| Formula | Symmetry | Case | experiment | Method | Remark | Result |
|---|---|---|---|---|---|---|
| 1T-CrTe2 | - | - | - | rev-vdW-DF2 | - | density of states within about 0.2 eV of the Fermi level 0.508 states/eV per atom; mean Fermi velocity 5.170 10⁵ m/s; spin polarisation near the Fermi level 48.85 %; largest spin moment on one atom 2.671 μB |
| trigonal Zn2CdMgS4 | P3m1 | (0001) in-plane biaxial strain of +1.5% | - | r²SCAN | - | lattice constant a 3.995 Å; lattice constant c 12.82 Å; density 3.708 g/cm³; mean distance to the nearest neighbour 2.387 Å; shortest distance from Mg to its first shell of neighbours 2.436 Å; longest distance from Mg to its first shell of neighbours 2.457 Å |
| tetragonal ZrHfN2 | P4/mmm | +1% strain applied along the [100] axis | - | PBEsol | without LO-TO splitting | highest zone-center phonon frequency 522 cm⁻¹ |
| rock-salt LaAs | Fm-3m | (001) in-plane biaxial strain of -1% | - | MACE-MPA-0 (machine-learned potential) | without LO-TO splitting | highest zone-center phonon frequency 132 cm⁻¹ |
| orthorhombic Pd3Pt3GeSi2 | Amm2 | (001) in-plane biaxial strain of -2.4% | - | PBEsol | - | volume 14 Å³ per atom |
| α-cristobalite SiO2 | P43212 | - | formation enthalpy -909.5 kJ/mol, or -3.142 eV/atom (α-cristobalite, 298 K) | AM05 | doubtful: it includes the strain energy of another functional's geometry | formation energy -2.6 eV per atom |
| GeBi2Te4 | - | two-dimensional crystal, +6% in-plane biaxial strain | - | revPBE | - | energy relative to the unstrained cell 43.37 meV/atom; mean in-plane stress, positive in tension 4.321 N/m |
| trigonal Zn2Cd2S3Se | P3m1 | - | - | MACE-MPA-0 (machine-learned potential) | - | volume 24 Å³ per atom |
| tetragonal Ti2HfSr3O9 | P4/mmm | - | - | PBEsol+U | - | theoretical band gap 2.1 eV |
| K3AgCr2O8 | P-3m1 | - | - | PET-OMat-S+D3(BJ) (machine-learned potential) | - | volume 16 Å³ per atom |
| ZrTi2NbN4 | Cmmm | - | - | PBEsol | - | formation energy -1.7 eV per atom |
| trigonal Al6N5P | P3m1 | +2% biaxial strain in (0001), no Poisson relaxation | - | PET-MAD-S 1.6 (machine-learned potential) | - | energy relative to the unstrained cell 10.67 meV/atom; mean in-plane stress, positive in tension 7.069 GPa |
| BSb | - | sheet | - | revPBE | - | electron affinity 3.9 eV |
| tetragonal SnSiO4 | I4_1md | (001) in-plane biaxial strain of -2.4% | - | PBEsol | - | theoretical band gap 2.6 eV |
| trigonal Sn3Si5 | P3m1 | - | - | PBEsol | - | volume 25 Å³ per atom |
| SnGeS2 | P1 | - | - | r2SCAN+rVV10 | - | mean electron effective mass 0.25 electron masses |
| In7GaTeSe7 | P3m1 | - | - | PBE+D3 | doubtful: it includes the strain energy of another functional's geometry | formation energy -0.5 eV per atom |
| monoclinic Al3InN4 | Cm | +1.5% strain applied along the [010] axis | - | LAK | doubtful | hole mass (harmonic mean over directions) 1.675 m_e |
| monoclinic LiPS3 | C2/m | -1% strain applied along the [010] axis | - | HSE06@PBE | - | theoretical band gap 2.8 eV |
| monoclinic Se | C2/m | external pressure of 4 GPa | Se (P21/c) at ambient pressure: volume 30.28 Å³/atom (diffraction) | PBEsol | - | volume 21 Å³ per atom |
| orthorhombic Ag6SiSb | Pmm2 | - | - | PET-OMAD-S (machine-learned potential) | - | volume 17 Å³ per atom |
| K3NaCrCl6 | R-3m | - | - | r²SCAN | - | net magnetic moment 0.4 μB per atom |
| trigonal TaCr3CN3 | P3m1 | +0.8% strain applied along the [0001] axis | - | PET-MAD-S 1.6 (machine-learned potential) | - | volume 9 Å³ per atom |
| orthorhombic ReW2O9 | Cmmm | +1.5% strain applied along the [100] axis | - | PBE | - | mean transverse strain -0.512 % |
| hexagonal AlMn6BSb | P-6 | - | - | r²SCAN | - | net magnetic moment 2.0 μB per atom |
| orthorhombic GaAlSc3N5 | Imm2 | - | - | PBE | - | lowest optical phonon at the zone centre (negative if imaginary) -68.25 cm⁻¹ |
| LaBiFe2O6 | R3 | - | - | PW91 | - | density of states at the Fermi level 0.497 states/eV per atom; spin polarisation near the Fermi level -100 %; largest spin moment on one atom 3.484 μB |
| zinc-blende GaN | - | cell parameters taken from AlN | unstrained GaN (zincblende, F-43m): static permittivity 9.4 (300 K) | PBE+D3 | - | static dielectric constant 9 |
| CrVCl6 | - | two-dimensional crystal, +1.5% in-plane biaxial strain | - | PBEsol | - | work function 5.8 eV |
| rhombohedral Ge3Si7 | R3m | - | - | GFN1-xTB (tight binding) | - | volume 23 Å³ per atom |
| Cu3Sn | P63/mmc | +1.5% uniaxial strain along [1-100] | - | PBEsol | doubtful: the k-mesh, or the interpolation on it, may be too coarse | energy relative to the unstrained cell 0.481 meV/atom |
| AlYO3 | P3m1 | - | - | PBE0 | - | theoretical smallest direct gap 5.689 eV |